First-principles data

| Compound | Space group | System | Method | Remark | Result | experiment |
|---|---|---|---|---|---|---|
| C15 Cu2Mg | - | under 10 GPa pressure | PW91 | - | density of states within about 0.2 eV of the Fermi level 0.408 states/eV per atom | - |
| Zr2LaNaO6 | Imm2 | +3.6% (001) biaxial strain | DFT-r2SCAN | - | energy relative to the unstrained cell 26.33 meV/atom; mean in-plane stress, positive in tension 8.213 GPa | - |
| In3ScO6 | Cm | - | DFT-PBEsol | - | volume 12.9 Å³ per atom | - |
| ordered W5Ge0.5Si2.5 | Fmm2 | +2.4% strain applied along the [010] axis | DFT-PBEsol | - | volume 14.5 Å³ per atom | - |
| GeSi5 | Cm | -1.2% biaxial strain in the (001) plane | mBJ | - | theoretical band gap 0.97 eV | - |
| galena (lead sulfide) | Fm-3m | under 1 GPa pressure | DFT-PBE | - | hole mass (harmonic mean over directions) 0.128 m_e | PbS (Fm-3m) at ambient pressure: hole mass = 0.1 m_e |
| ordered SnReS3.5Se0.5 | P3m1 | - | PBE+D3(BJ) | - | formation energy -0.22 eV per atom | - |
| NiCoGeSi | P21 | -1.5% (010) biaxial strain | MACE-MPA-0 (machine-learned potential) | - | volume 11.6 Å³ per atom | - |
| ordered YSc0.5In0.5N2 | R-3m | +3% (10-10) biaxial strain | DFT-PBE | - | lattice constant a 3.373 Å; lattice constant c 33.52 Å; density 5.808 g/cm³; mean distance to the nearest neighbour 2.326 Å; shortest distance from N to its first shell of neighbours 2.305 Å; longest distance from N to its first shell of neighbours 2.475 Å | - |
| Al5W3 | Pmmm | constrained to the Ta3Al5 lattice | DFT-PBEsol | - | density of states within about 0.2 eV of the Fermi level 0.696 states/eV per atom | - |
| RuW | R-3m | - | DFT-r2SCAN | - | density of states within about 0.4 eV of the Fermi level 0.879 states/eV per atom | - |
| AlAgRuTa | F-43m | - | PET-OMAD-S (machine-learned potential) | - | bulk modulus 189 GPa | - |
| ZrO2 | Pca21 | +2% biaxial strain in the (100) plane, other dimensions held | DFT-HSE06 | - | theoretical smallest direct gap 5.621 eV | unstrained ZrO2 (monoclinic, P21/c): smallest direct gap = 5.3 eV (electron energy loss spectroscopy) |
| RuBiO3 | R3c | +1% (0001) biaxial strain | DFT-PBEsol | - | lattice constant a 5.792 Å; lattice constant c 12.28 Å; density 9.996 g/cm³; mean distance to the nearest neighbour 2.109 Å; shortest distance from Bi to its first shell of neighbours 2.373 Å; longest distance from Bi to its first shell of neighbours 2.445 Å | - |
| NbTl3Se4 | I-43m | - | DFT-PBE | without LO-TO splitting | highest zone-center phonon frequency 303 cm⁻¹ | - |
| Rh3MoZr2 | R-3m | - | DFT-PBE | - | lattice constant a 5.344 Å; lattice constant c 12.40 Å; density 9.537 g/cm³; mean distance to the nearest neighbour 2.712 Å; shortest distance from Zr to its first shell of neighbours 2.980 Å; longest distance from Zr to its first shell of neighbours 3.233 Å | - |
| rock-salt tin antimonide | - | - | DFT-PBE | - | formation energy 0.01 eV per atom | - |
| Pb2SSe | P4/mmm | - | DFT-PBE | doubtful: it includes the strain energy of another functional's geometry | formation energy -0.53 eV per atom | - |
| Sn3HfSe8 | P-3m1 | - | PBE+D3(BJ) | doubtful: the gap is so narrow that the bands may be crossed or inverted | theoretical smallest direct gap 0.233 eV | - |
| B4PN3 | P-43m | - | PET-OMat-S (machine-learned potential) | - | lowest optical phonon at the zone centre (negative if imaginary) 462.4 cm⁻¹ | - |
| BeSc2P2S | P-6m2 | - | DFT-PBEsol | - | mean electron effective mass 0.61 electron masses | - |
| CuAg2Co | Pmm2 | -1.5% (001) biaxial strain | PET-OMat-S (machine-learned potential) | - | energy relative to the unstrained cell 3.173 meV/atom; mean in-plane stress, positive in tension -2.301 GPa | - |
| Co7Rh3 | P3m1 | -2% (0001) biaxial strain | DFT-PBEsol | - | density of states within about 0.2 eV of the Fermi level 1.047 states/eV per atom; spin polarisation near the Fermi level -21.78 %; largest spin moment on one atom 1.710 μB; mean in-plane stress, positive in tension -12.13 GPa | - |
| NbTaO5 | Imma | - | MACE-MPA-0 (machine-learned potential) | - | formation energy -2.88 eV per atom | - |